Calculated properties

We ran PBEsol on Pb3SnS3Se (R3m) and found that its lowest zone-center optical phonon frequency (negative if imaginary) is 35.11 cm-1.
When rhombohedral BSe (R-3m, no. 166) ((0001) biaxial strain, ε = +1.6%) is calculated with r2SCAN+D3(BJ) (remark: doubtful: two programs disagree under rev-vdW-DF2), the length of lattice vector c is 21.08 Å and the lattice strain perpendicular to the (0001) planes is -0.049 %.
We ran r2SCAN on Ti2PdAu3 (P4mm) and found that its lowest zone-center optical phonon frequency (negative if imaginary) is 58.63 cm-1.
When wurtzite BeTe (+1.5% biaxial strain parallel to (11-20), zero out-of-plane strain) is calculated with PBEsol+D3(BJ), the computed bandgap is 2.77 eV. Experiment gives unstrained BeTe (zinc blende, F-43m) a band gap of 2.8 eV (300 K, indirect, optical reflection).
We ran PET-OMat-S (machine-learned potential) on tetragonal Fe2Pb2OS2F2 (I4/mmm, no. 139) (P = 4 GPa) and found that its cell volume per atom is 16.4 A^3/atom.
We ran r2SCAN+D3(BJ)-ATM on rhombohedral TiF (R-3m, no. 166) (P = 1.5 GPa) and found that its computed bandgap is 0.00 eV.
When tetragonal BiCa4Te2Br (I4/mmm, no. 139) is calculated with PBEsol, the computed direct band gap is 0.940 eV.
We ran r2SCAN+SOC on tetragonal SnCdAg2Te4 (I-42m, no. 121) and found that its cell volume per atom is 34.0 A^3/atom.
We ran HSE06 on hexagonal YFrO2 (P63/mmc, no. 194) and found that its computed bandgap is 3.98 eV.
We ran r2SCAN on C2GeSi (P3m1) and found that its density is 4.152 g/cm^3, its average distance from each atom to its closest neighbor is 1.849 Å, its unit-cell edge length a is 2.922 Å, its length of lattice vector c is 13.49 Å and its C-site bond length averaged over the 4 nearest neighbours is 1.797 Å.
When triclinic Hg2SiSe2S2 (P1, no. 1) is calculated with r2SCAN, the cell volume per atom is 25.0 A^3/atom.
When Ba2Ga2O5 (C2/m) is calculated with HSE06, the computed bandgap is 4.53 eV.
We ran LAK on GaAl4N2As3 (I-4m2) and found that its cell volume per atom is 17.3 A^3/atom.
When Ni8Sn (I4/mmm) (+3% biaxial strain in the (001) plane) is calculated with SevenNet-l3i5 (machine-learned potential), the lowest zone-center optical phonon frequency (negative if imaginary) is 100.9 cm-1.
We ran r2SCAN+D3(BJ) on WSSe (P-6m2) (remark: without LO-TO splitting) and found that its maximum zone-center phonon frequency (no LO-TO splitting) is 431 cm-1. In the lab, WSSe (P3m1) shows a highest zone-centre phonon of 422 cm⁻¹ (film, 1 layer, 10 K, Raman).
When tetragonal ordered Mg3Al0.5Ga0.5 (P4/mmm, no. 123) is calculated with PET-OMat-S (machine-learned potential), the c44 is 21.88 GPa, the νH is 0.272, the polycrystalline longitudinal sound velocity is 4.920 km/s, the vt (polycrystal) is 2.753 km/s and the θD from the mean sound velocity is 331.9 K.